In the lab, unstrained BaTiO3 (Amm2) shows a volume of 12.87 Å³/atom (diffraction). We ran rigid-ion Morse (force field) on orthorhombic perovskite barium titanate (biaxial ε_∥ = +1%, (001) plane) (remark: doubtful) and found that its volume is 13 Å³ per atom.
We ran PW91 on tetragonal Mo2VGeSi5 (I4mm) and found that its formation energy is -0.4 eV per atom.
We ran PBEsol on monoclinic Mo2HfN3 (C2/m) (biaxial ε_∥ = +1.6%, (010) plane) and found that its volume is 11 Å³ per atom.
We ran LDA on hexagonal SnLiN (P6_3mc) and found that its formation energy is -0.5 eV per atom.
When orthorhombic Nb2HfPb3O9 (Cmmm) (biaxial ε_∥ = -1.2%, (001) plane) is calculated with PBEsol (remark: doubtful), the energy relative to the unstrained cell is 5.196 meV/atom.
We ran PBE+U on Rb2FeP2O7 (P-421m) and found that its formation energy is -2.6 eV per atom.
When InGaCdO4 (R3m) is calculated with PBE, the lowest optical phonon at the zone centre (negative if imaginary) is 65.10 cm⁻¹.
When AlB2-type Al2Th (uniaxial ε_[0001] = +2.4%, ε_⊥ = 0) is calculated with r2SCAN+rVV10, the density of states within about 0.2 eV of the Fermi level is 0.198 states/eV per atom and the mean Fermi velocity is 4.612 10⁵ m/s.
We ran non-SCC DFTB (tight binding) on rock-salt silicon carbide (Fm-3m) (biaxial ε_∥ = +3%, (001) plane) and found that its lowest optical phonon at the zone centre (negative if imaginary) is 499.8 cm⁻¹.
We ran PBEsol on Ag3CdNiSe4 (P-43m) (spins alternating (111) planes) (remark: doubtful: it includes the strain energy of another functional's geometry) and found that its energy relative to the ferromagnetic start is -1.44 meV per Ni atom.
We ran PBE on Zr2CN (R-3m) and found that its density of states within about 0.2 eV of the Fermi level is 0.253 states/eV per atom and its mean Fermi velocity is 8.260 10⁵ m/s.
We ran PBEsol on rhombohedral Al2PAs (R3m) (biaxial ε_∥ = -0.5%, (0001) plane) (remark: without LO-TO splitting) and found that its highest zone-center phonon frequency is 418 cm⁻¹.